Computed values

Crystal, Space group, System, measured, Theory, Remark, Result
wurtzite-derived zinc silicon nitride, -, "B dopant on a Si site (B_Si), 1 in every 8 substituted", -, PET-OMat-S (machine-learned potential), -, substitutional energy 2.24 eV
HfNbTi2O8, "Cmm2, #35", -, -, vdW-DF-C09, doubtful, D(E) averaged from about 0.4 eV below to about 0.4 eV above E_F 0.353 states/eV per atom; spin polarisation near the Fermi level 28.74 %
thallium gallium disulfide (TlGaS2), "P3m1, #156", "2D slab, layer number N = 1", -, PBEsol+D3, doubtful: it includes the strain energy of another functional's geometry, formation energy from the elements -0.38 eV per atom
TiVO4, P-421m, "(100) surface, 9.1 Å film", -, PW91, -, total magnetic moment per atom 0.17 μB per atom
In2AlAs3(11-20), "P3m1, #156", film thickness 6.4 Å, -, HSEsol, -, calculated VBM–CBM gap 1.05 eV
YSc2Al2N5, "C2/m, #12", -, -, PBEsol, -, formation energy from the elements -1.58 eV per atom
Si7C3Ge4, "R3m, #160", "neutral Si vacancy (V_Si) (site 4 of 7), 42-atom supercell, referenced to the pure elements", -, r2SCAN, doubtful: it includes the strain energy of another functional's geometry, formation energy E_f 1.07 eV
CoCu3Al2, "R-3m, #166", "Pt dopant on a Cu site (Pt_Cu) (8-fold site), 16.7% Pt doping", -, PBE, -, D(E) averaged from about 0.4 eV below to about 0.4 eV above E_F 0.723 states/eV per atom; spin polarisation near the Fermi level -33.00 %; total magnetic moment per cell 1.849 μB; maximum local spin moment 0.881 μB
InGaPAs, R3m, -, -, PBE+D3(BJ), doubtful: it includes the strain energy of another functional's geometry, formation energy from the elements -0.21 eV per atom
Mg2SO, "I-42d, #122", -, -, LDA, -, formation energy from the elements -2.09 eV per atom
Al3N2P, "Imm2, #44", "neutral N vacancy (V_N), 30-atom supercell", -, PBE, doubtful, total magnetic moment per cell 0.973 μB
GaAl3N4, Cm, "(010) surface, 7.8 Å film", "Al0.75Ga0.25N (alloy, wurtzite, P63mc): band gap = 5.25 eV (film, 300 K, deep-UV photoluminescence)", HSE06@PBE, -, calculated minimum direct band gap 3.723 eV
Ge5STe4(010), "Cm, #8", film thickness 8.3 Å, -, LDA, doubtful: it includes the strain energy of another functional's geometry, surface energy γ 0.43 J m⁻²
4H-germanium, -, -, "a = 3.99, c = 13.107 Å (4-layer polytype, powder X-ray diffraction refinement); Ge (fcc, Fd-3m): density = 5.32 g/cm³ (293 K)", PBE, -, a-axis lattice constant 4.073 Å; c-axis length 13.34 Å; crystallographic density D_x 5.035 g/cm3; average nearest-neighbour interatomic distance 2.492 Å; minimum interatomic distance excluding H atoms 2.488 Å
6R-TaS2, R3m, "P substituting for S (site 4 of 4), 1 in 16", -, rVV10, -, substitutional energy 1.95 eV
calcium chloride (CaCl2), "Fm-3m, #225", "(111) surface, film thickness 7.6 Å", -, SCAN, doubtful: it includes the strain energy of another functional's geometry, surface energy γ 0.23 J m⁻²